DFT results

Formula	Symmetry	Case	measured	Method	Remark	Result
Y2Se3	C2/m, #12	neutral vacant Se site (Va(Se)) (site 1 of 2), cell size N_atoms = 30	-	DD-r2SCANH	doubtful: the moment doesn't fit the electron count, so bands are partly filled on this k-mesh	theoretical widest band gap in the vicinity of the Fermi level 1.333 eV; theoretical energy separation between the highest filled and lowest empty states 0.000 eV; net spin magnetic moment per cell 1.5 μB; largest atomic spin magnetic moment 0.102 μB
chalcopyrite MgGeP2	-	-	MgGeP2 (sphalerite, F-43m): band gap = 2.0 eV	DFT (LDA)	-	theoretical widest band gap in the vicinity of the Fermi level 1.263 eV; theoretical energy separation between the highest filled and lowest empty states 1.263 eV
Ca3CuRhO6	C2/c, #15	neutral interstitial Li (Li(i)), cell size N_atoms = 44	-	DFT-r2SCAN	doubtful: the cells may be in different spin or electronic states, so their differences needn't come from the stated change	theoretical widest band gap in the vicinity of the Fermi level 1.019 eV
Ge-III	-	substitutional W (W(Ge)) (site 1 of 2), substitution level 1/48	-	DFT-r2SCAN	-	theoretical widest band gap in the vicinity of the Fermi level 0.439 eV; theoretical energy separation between the highest filled and lowest empty states 0.439 eV
Sn4S6SeTe	Cm, #8	-	-	DFT-HSE06	-	theoretical widest band gap in the vicinity of the Fermi level 0.922 eV; theoretical energy separation between the highest filled and lowest empty states 0.922 eV
ZnCN2	C2	-	ZnCN2 (I-42d): band gap = 4.32 eV (indirect gap)	DFT-HSE06	-	theoretical widest band gap in the vicinity of the Fermi level 4.864 eV; theoretical energy separation between the highest filled and lowest empty states 4.864 eV
LiLa2FeO6	R-3, #148	-	-	evGW0@r2SCAN	not the ground state	theoretical widest band gap in the vicinity of the Fermi level 3.009 eV; theoretical energy separation between the highest filled and lowest empty states 3.009 eV
scheelite-type BaMoO4	I41/a	Sr substituting for Ba, 25% Sr	BaMoO4 (I41/a): optical gap = 4.43 eV (at an unstated temperature, by optical absorption, on a single crystal)	r2SCAN+rVV10	-	theoretical widest band gap in the vicinity of the Fermi level 4.543 eV; theoretical energy separation between the highest filled and lowest empty states 4.543 eV
BaCaZnSe3	Cmcm, #63	neutral vacant Se site (Va(Se)) (6-fold site), cell size N_atoms = 36	-	r2SCANh	-	theoretical widest band gap in the vicinity of the Fermi level 2.437 eV; theoretical energy separation between the highest filled and lowest empty states 2.437 eV
YAlN2	Pna21, #33	Pb atom occupying an Y lattice site (Pb(Y)), substitution level 1/8	-	DFT-HSE06	-	theoretical widest band gap in the vicinity of the Fermi level 1.127 eV; theoretical energy separation between the highest filled and lowest empty states 0.848 eV; net spin magnetic moment per cell 1 μB; largest atomic spin magnetic moment 0.254 μB
β-Y2Si2O7	-	Mo atom occupying a Si lattice site (Mo(Si)), substitution level 1/6	-	DFT-HSE06	-	theoretical widest band gap in the vicinity of the Fermi level 3.251 eV; theoretical energy separation between the highest filled and lowest empty states 3.251 eV; net spin magnetic moment per cell 2 μB; largest atomic spin magnetic moment 1.096 μB
MgCdZn2O4	Cmmm, #65	N atom occupying an O lattice site (N(O)) (next to 2 Cd, 2 Mg and 2 Zn), substitution level 1/16	-	AM05	-	theoretical widest band gap in the vicinity of the Fermi level 0.335 eV; theoretical energy separation between the highest filled and lowest empty states 0.000 eV